* AuPdZn₂(1 1 0) slab in Fm3̄m, 4.4 Å thick layer: DFT (PBE) surface energy 0.90 J m-2
* TaWCSi in P1̄, neutral V_Ta defect (16-fold site), +1.2% biaxial strain in the (001) plane of the ordered structure, 24-atom supercell, referenced to the pure elements: DFT (r2SCAN) (remark: doubtful: it includes the strain energy of another functional's geometry) ΔEf 1.44 eV
* ordered Si₀.₇₅Ge₀.₂₅O₂ in C2: DFT (PBEsol) a-axis length 7.102 Å, lattice parameter b 7.097 Å, cell parameter along the c axis 6.999 Å
* ordered CdSe₀.₅Te₀.₅ in P3m1, neutral V_Te defect, 36-atom supercell, referenced to the pure elements: DFT (PBE) ΔEf 2.11 eV
* Na6ZnGe2 in C2/m, (010) surface, 5.2 Å film: DFT (r2SCAN) mean nearest-neighbor separation 2.689 Å, slab thickness between the outermost nuclei 3.130 Å, shortest interatomic distance d_min 2.360 Å
* Ti₃SeS₂ in Cm: DFT (PBEsol) heat of formation -1.50 eV/atom
* Ni₂In₃ in P3̄m1: DFT (LDA) electronic density of states near the Fermi level (within about 0.4 eV) 0.366 states/eV per atom
* SnGeS2Se2 in P2/m: r2SCAN+D3(BJ) (remark: doubtful: it includes the strain energy of another functional's geometry) heat of formation -0.36 eV/atom
* B1 MgS(1 1 0) slab, 11.0 Å thick layer: r2SCAN+D3(BJ) E_vac − E_VBM 5.30 eV
* ordered In₀.₅Ga₀.₅AlO₃ in R3: MACE-MPA-0 (machine-learned potential) shear modulus (VRH average) 94.74 GPa, Hill Young's modulus EH 244.7 GPa, frequency of the highest optical mode at Γ in the computed cell 665.8 cm⁻¹, ΔE_mix vs. R32 GaAlO₃ and R32 InAlO₃ 4.378 meV/atom, Poisson's ratio from the Hill-averaged bulk and shear moduli 0.291, longitudinal sound velocity vl (polycrystalline) 7.628 km/s
* 2H-WS2 in P63/mmc, sheet, 2 layers: rev-vdW-DF2 computed band gap 1.42 eV [measured: WS2 (monolayer, P63/mmc): optical gap 2.0 eV (monolayer, film, photoluminescence)]
* Hg3Se2Te in Imm2, (010) surface, 13.6 Å film: DFT (PBE) E_vac − E_VBM 5.16 eV